{"compound": "KSbF4", "space_group": "P-42_1m", "method": "r2SCAN+rVV10", "theoretical minimum vertical gap between the valence and conduction bands [eV]": 5.20}
{"compound": "Cs3TlF6", "space_group": "I4/mmm", "method": "r2SCAN", "density [g/cc]": 4.87, "energy relative to competing phases [meV per atom]": 66, "cohesive energy per atom [eV per atom]": 3.52}
{"compound": "CaIr4Ga4", "space_group": "P4/mmm", "method": "r2SCAN", "shear modulus G [GPa]": 78, "E [GPa]": 201}
{"compound": "K3TaMn2P4", "space_group": "Cm", "system": "element: Mn", "method": "r2SCAN+U+V (U and V by linear response)", "largest atomic magnetic moment from r²SCAN+U+V [μB]": 4.38}
{"compound": "K3BeF5", "space_group": "I4/mcm", "method": "r2SCAN+rVV10", "density [g/cc]": 2.80, "energy relative to competing phases [meV per atom]": -6, "cohesive energy per atom [eV per atom]": 4.51}
{"compound": "MnCrF6", "space_group": "P-1", "method": "r2SCAN+U", "ΔEf [eV per atom]": -2.88}
{"compound": "ZrSe2S", "space_group": "P2_1/m", "method": "r2SCAN", "density [g/cc]": 4.94, "energy relative to competing phases [meV per atom]": -13, "cohesive energy per atom [eV per atom]": 4.74}
{"compound": "EuSO4", "space_group": "Pnma", "method": "the free ion's multiplets", "theoretical free-ion effective moment per f ion at room temperature [μB]": 7.9}
{"compound": "Cs3Sr2CaBi3", "space_group": "Pmmn", "method": "r2SCAN+rVV10", "ΔEf [eV per atom]": -0.91}
{"compound": "LiMgGe", "space_group": "P-62m", "method": "PBE", "ΔEf [eV per atom]": -0.28}
{"compound": "barium cobaltite", "space_group": "P2_12_12_1", "method": "r2SCAN", "V/N [A^3/atom]": 16.8, "observed": "BaCoO3 (P-6m2): volume = 13.11 Å³/atom (diffraction)"}
{"compound": "CaSb2", "space_group": "P21/m", "method": "HSE06", "theoretical band-gap energy [eV]": 0.00, "observed": "band gap = 0 eV (a metal, no gap)"}
{"compound": "Ca4NiO5", "space_group": "R-3m", "method": "r2SCAN+U", "density [g/cc]": 3.92, "energy relative to competing phases [meV per atom]": 40}
{"compound": "Mn5F6", "space_group": "R-3m", "method": "r2SCAN+U", "V/N [A^3/atom]": 20.8}
{"compound": "iron(III) hydroxide", "space_group": "R3c", "method": "r2SCAN", "total magnetic moment per atom [μB per atom]": 0.00}
{"compound": "tetragonal dimolybdenum boride", "method": "r2SCAN", "density [g/cc]": 9.24, "energy relative to competing phases [meV per atom]": 24, "cohesive energy per atom [eV per atom]": 6.14, "D(EF) [per eV per atom]": 0.66, "observed": "density = 9.31 g/cm³ (tetragonal, theoretical density)"}
{"compound": "NaMgCoH4", "space_group": "I4mm", "method": "r2SCAN", "V/N [A^3/atom]": 9.2}
{"compound": "Li3CrI6", "space_group": "C2/m", "method": "r2SCAN+rVV10", "remark": "the magnetic order is undecided", "maximum local magnetic moment [μB]": 3.10, "μ_0M_s [T]": 0.12, "energy by which FM order is favored over the best competing order [meV per magnetic atom]": 0.0}
{"compound": "PdF4", "space_group": "Cmce", "system": "no spin", "method": "r2SCAN", "ΔEf [eV per atom]": -1.28}
{"compound": "CsLi2Tl2Sn2", "space_group": "R-3m", "method": "r2SCAN", "density [g/cc]": 6.10, "energy relative to competing phases [meV per atom]": 41, "cohesive energy per atom [eV per atom]": 2.33, "D(EF) [per eV per atom]": 0.25}
{"compound": "EuPtBi", "space_group": "Pnma", "method": "PBE", "total magnetic moment per atom [μB per atom]": 0.00}
{"compound": "gamma-silver sulfide iodide", "method": "r2SCAN+D4", "density [g/cc]": 6.92, "energy relative to competing phases [meV per atom]": 24, "observed": "Ag3SI (β, Pm-3m): density = 6.86 g/cm³ (single crystal, measured density)"}
{"compound": "Be6AsP3", "space_group": "P42/nmc", "method": "r2SCAN+rVV10", "V/N [A^3/atom]": 13.5}
{"compound": "Sr2PO3F3", "space_group": "Cc", "method": "an optimally tuned hybrid (PBE-based, with a spin-orbit correction)", "theoretical direct–fundamental bandgap difference (optimally tuned hybrid functional) [eV]": 0.24}
{"compound": "(PBrCl2)(POCl3)", "space_group": "P-1", "method": "r2SCAN+D4", "density [g/cc]": 2.28, "energy relative to competing phases [meV per atom]": 8}
{"compound": "BaCrHO2", "space_group": "Ama2", "method": "r2SCAN", "V/N [A^3/atom]": 12.8}
{"compound": "TlLu6Sc5O18", "space_group": "P2_1/c", "method": "r2SCAN", "density [g/cc]": 8.02, "energy relative to competing phases [meV per atom]": 62, "cohesive energy per atom [eV per atom]": 6.85}
{"compound": "RbBeAs", "space_group": "P6_3/mmc", "method": "r2SCAN+rVV10", "ΔEf [eV per atom]": -0.50}
{"compound": "SbCCl9", "space_group": "R3", "method": "r2SCAN+D4", "total magnetic moment per atom [μB per atom]": 0.00}
{"compound": "pentaborane(9)", "space_group": "I4mm", "method": "r2SCAN+D4", "total magnetic moment per atom [μB per atom]": 0.00}
{"compound": "berlinite (aluminium phosphate)", "method": "PET-MAD corrected by r2SCAN, by classical dynamics at 300 K", "linear expansion coefficient α at room temperature from MD with a DFT-corrected force field [ppm/°C]": 16.0}
{"compound": "LiSrF3", "space_group": "R-3c", "method": "PBE0", "total magnetic moment per atom [μB per atom]": 0.00}